Crystal & Space group & System & Method & Remark & Result & expt. \\
\hline
Cu2CdSiS2Se2 & Fmm2 & 1 GPa & SevenNet-l3i5 (machine-learned potential) & - & volume 21 Å³/atom & - \\
WNbGeSi3 & P4/mmm & - & DFT (PBEsol) & - & lowest optical phonon at the zone centre (negative if imaginary) 88.17 cm⁻¹; resistivity from phonons at 300 K (in the basal plane) 12.98 μΩ cm; resistivity from phonons at 300 K (along c) 43.97 μΩ cm; electron-phonon coupling constant λ 0.187; electrons' mean free path at 300 K 13.61 nm & - \\
rock-salt NaBr & - & +2% strain along [110], no Poisson relaxation & rSCAN & - & theoretical smallest direct gap 4.727 eV & unstrained NaBr (NaCl structure, Fm-3m): band gap = 7.5 eV (approximate value) \\
CoIrGe2 & Pmn21 & under uniaxial strain of -1% in the [010] direction & PET-MAD-S 1.6 (machine-learned potential) & - & lowest optical phonon at the zone centre (negative if imaginary) 88.39 cm⁻¹ & - \\
Pd2AgAs & Fm-3m & - & rVV10 & - & volume 17 Å³/atom & - \\
CuBrCl & P21/m & at the lattice parameters of AgBrCl & PBEsol+DMFT & - & largest lasting moment of a d shell in the paramagnet 0.030 μB; largest instantaneous moment of a d shell 0.313 μB; mass enhancement of the quasiparticles 1.004 & - \\
CaCu & Cmcm & on the lattice of SrCu & hybrid DFT (HSE06) & - & density of states within about 0.2 eV of the Fermi level 0.458 states/eV per atom; mean Fermi velocity 6.336 10⁵ m/s & - \\
Hg4ZnS5 & R3m & - & DFT (r2SCAN) & - & lattice constant a 4.100 Å; lattice constant c 50.83 Å; density 6.921 g/cm³; mean distance to the nearest neighbour 2.484 Å & - \\
Ta2CoAl3 & R-3m & 2.5 GPa & BEEF-vdW & - & density of states within about 0.2 eV of the Fermi level 0.807 states/eV per atom & - \\
monoclinic InSe & C2/m & +2.25% shear strain between [010] and [100] & optB88-vdW & - & theoretical smallest direct gap 1.054 eV & unstrained InSe (rhombohedral, R3m): smallest direct gap = 1.35 eV \\
L10 CrPt & - & - & MS-PBEl & - & density of states within about 0.4 eV of the Fermi level 0.841 states/eV per atom; largest spin moment on one atom 2.425 μB & CrPt (CuAu (L1_0) type, P4/mmm): ordered moment = 2.24 μB (for Cr, 298 K, neutron diffraction) \\
HgB2C8N8 & P-3m1 & (0001) plane strained biaxially by -1.5% & PET-MAD-S 1.6+D3(BJ) (machine-learned potential) & - & lowest optical phonon at the zone centre (negative if imaginary) 35.02 cm⁻¹ & - \\
FeB & Pnma & on the lattice of VB & PBEsol+DMFT & - & largest lasting moment of a d shell in the paramagnet 1.153 μB; largest instantaneous moment of a d shell 2.046 μB; mass enhancement of the quasiparticles 2.659 & - \\
MgTl2S4 & R-3m & - & BEEF-vdW & without LO-TO splitting & highest zone-center phonon frequency 335 cm-1 & - \\
CuO & F-43m & - & MS-B86bl & - & volume 11 Å³/atom & CuO (C2/c): volume = 10.13 Å³/atom (diffraction) \\
K2NaLiZn2Se4 & C222 & - & hybrid DFT (HSE06) & - & formation energy -1.1 eV/atom & - \\
Ti & P6/mmm & -2.4% uniaxial strain along [1-100] & PET-MAD-S 1.6 (machine-learned potential) & without LO-TO splitting & highest zone-center phonon frequency 217 cm-1 & - \\
SnPbGe3Si3 & Pm & (001) plane strained biaxially by -1.6% & DFT (PBEsol) & - & theoretical band gap 0.0 eV & - \\
omega-phase Nb & - & under uniaxial strain of -1.5% in the [1-100] direction & rMS-RPBEl & - & volume 18 Å³/atom & unstrained Nb (Im-3m): volume = 18.07 Å³/atom (diffraction) \\
Mg3PtGa3Ge2 & P-62m & - & DFT (PBEsol) & - & bulk modulus 80 GPa & - \\
BaPt4Cd & F-43m & -1% biaxial strain in the (001) plane & PET-MAD-S 1.6 (machine-learned potential) & - & volume 19 Å³/atom & - \\
NaCdIrH6 & F-43m & 7.5 GPa & DFT (PBEsol) & without LO-TO splitting & highest zone-center phonon frequency 2123 cm-1 & - \\
HfZr3O8 & C222 & - & SCAN+rVV10 & - & theoretical band gap 4.5 eV & - \\
Al2Se5 & I4/m & under uniaxial strain of -1% in the [100] direction & DFT (PBEsol) & - & volume 23 Å³/atom & - \\